* In3AlN4 (space group Pm), -2.25% uniaxial strain along [010], other dimensions held: HSE06@PBE calculated minimum direct band gap 1.244 eV
* orthorhombic ZnGeN2 (space group Pna21), -3% biaxial strain in the (001) plane: PBEsol strain energy 28.23 meV/atom
* bcc tin (space group Im-3m, no. 229), at p = 0.5 GPa: GFN1-xTB (tight binding) elastic modulus C$_{11}$ 115.4 GPa, elastic modulus C$_{12}$ 203.3 GPa, elastic modulus C$_{44}$ 94.73 GPa
* monoclinic WReSnSe$_6$ (space group Cm, no. 8), (001) in-plane biaxial strain of -1%: PBE+D3(BJ) lattice parameter a 11.88 Å, unit cell dimension b 3.146 Å, lattice constant c 10.56 Å, density 8.425 g/cm^3, mean nearest-neighbour distance 2.574 Å, shortest W–neighbor distance in the first coordination shell 2.528 Å
* θ-Al2O3 (space group C2/m), +3% biaxial strain in the (001) plane: PBEsol (remark: without LO-TO splitting) ω$_{max}$(Γ) 805 cm^-1; vs expt.: unstrained Al2O3 (corundum, R-3c): highest zone-centre phonon 751 cm⁻¹ (ceramic, Raman backscattering)
* trigonal Pb$_2$SeTe (space group P3m1, no. 156): WC calculated minimum direct band gap 0.790 eV; vs expt.: PbSe0.5Te0.5 (alloy, Fm-3m): band gap 0.3 eV (300 K, optical gap)
* monoclinic Ti$_6$CP$_5$ (space group P2/m, no. 10): PBE (remark: doubtful: the average over energy may be far from the value at the Fermi level itself, and can even change the other way) electronic density of states near the Fermi level (within about 0.4 eV) 0.557 states/eV per atom
* monoclinic In$_2$SiGeO$_7$ (space group Cm, no. 8), lattice fixed to that of Y$_2$SiGeO$_7$: HSEsol calculated minimum direct band gap 3.393 eV
* K3NaTe2O6 (space group P-3): optB86b-vdW electron effective mass 1.19 m0
* hexagonal S2Te2VW (space group P-6m2): r2SCAN net magnetic moment μ 0.17 μB/atom
* trigonal In$_3$PBi$_2$ (space group P3m1, no. 156): PET-OMat-S (machine-learned potential) E$_{form}$ 0.02 eV per atom
* Cs2Sr2BrCl5 (space group I4/mmm): SevenNet-0 (machine-learned potential) shear modulus (VRH average) 9.58 GPa, VRH-averaged elastic modulus E 24.84 GPa, elastic modulus C$_{11}$ 34.16 GPa, elastic modulus C$_{12}$ 20.61 GPa, elastic modulus C$_{13}$ 8.42 GPa, elastic modulus C$_{33}$ 40.34 GPa
* tetragonal MnFePt$_6$ (space group P4/mmm, no. 123): PBE net magnetic moment μ 1.09 μB/atom
* cubic Ni$_2$VSb (space group Fm-3m, no. 225): PBE V/N 14.0 Å^3/atom
* zinc-blende InP (space group F-43m): PW91 B$_0$ 60 GPa; vs expt.: bulk modulus 72.5 GPa
* cubic lanthanum aluminate, +2.4% (111) biaxial strain, out-of-plane dimension fixed: rSCAN electron effective mass 0.58 m0
* monoclinic Sn$_8$S$_3$Se$_5$ (space group C2/m, no. 12): PW91 V/N 27.3 Å^3/atom
* rhombohedral Ti$_2$Zr$_3$O$_{10}$ (space group R-3m, no. 166), at p = 2 GPa: PBEsol V/N 10.1 Å^3/atom
* LaGa2 (space group Imma): r2SCAN electronic density of states near the Fermi level (within about 0.2 eV) 0.572 states/eV per atom
* rhombohedral IrCo$_3$Si$_4$ (space group R3, no. 146): GFN1-xTB (tight binding) (remark: without LO-TO splitting) ω$_{max}$(Γ) 388 cm^-1
* hexagonal boron nitride (space group P-6m2, no. 187): GFN1-xTB (tight binding) (remark: doubtful) electron effective mass 1.53 m0
* tetragonal SmHfSi (space group I4/mmm, no. 139), at p = 3 GPa: PBE lattice parameter a 4.153 Å, lattice constant c 15.92 Å, density 8.633 g/cm^3, mean nearest-neighbour distance 2.907 Å, shortest Si–neighbor distance in the first coordination shell 2.814 Å, longest Si–neighbour distance in the first coordination sphere 3.188 Å
* Pt4SiGe3 (space group Pm): PBE V/N 18.4 Å^3/atom
* Ba2Ti2Fe2As4O (space group I4/mmm), +2.25% shear strain between [001] and [110]: PET-MAD-S 1.6 (machine-learned potential) strain energy 1.122 meV/atom, stress in shear 0.806 GPa